[r²SCAN] Sn5Ga4Hf12B12 (P31m, trigonal): atomic volume = 15.0 Å³/atom
[r²SCAN] MgLaKTeO6 (I-4, tetragonal): atomic volume = 12.4 Å³/atom
[r²SCAN] Y2Co3Ga (R-3m): atomic volume = 16.6 Å³/atom
[r²SCAN] MnAl30GeO48 (P1): atomic volume = 8.4 Å³/atom
[r2SCAN+U] VMgLiO4 (I-4, tetragonal): atomic volume = 13.0 Å³/atom [expt.: VMgLiO4 (Cmcm): volume 10.80 Å³/atom (293 K, diffraction)]
[r²SCAN] AuFe3MnN4 (Cm, monoclinic): atomic volume = 11.6 Å³/atom
[r²SCAN] Pt5ScTe2 (I4/mmm, tetragonal): atomic volume = 19.6 Å³/atom
[r²SCAN] ZrPbO4 (P21, monoclinic): atomic volume = 12.7 Å³/atom
[r²SCAN] HfTa2C3 (C2/m): atomic volume = 11.5 Å³/atom
[r²SCAN] AlAgTa (P4/nmm, tetragonal): atomic volume = 16.8 Å³/atom
[r²SCAN] LaZn3As3 (C2/m): atomic volume = 22.3 Å³/atom [expt.: LaZn3As3 (Pnma): volume 21.41 Å³/atom (296 K, diffraction)]
[r²SCAN] Dy(IO3)3 (P21/c): atomic volume = 15.2 Å³/atom
[r2SCAN+rVV10] Bi2S (P2/m, monoclinic): atomic volume = 30.6 Å³/atom
[r2SCAN+U] V7ZnO17 (C2/m, monoclinic): atomic volume = 14.4 Å³/atom
[r2SCAN+rVV10] Li16Zn8Al16Se37S2 (P1): atomic volume = 22.7 Å³/atom
[r²SCAN] AgPt5 (Pmmn, orthorhombic): atomic volume = 15.6 Å³/atom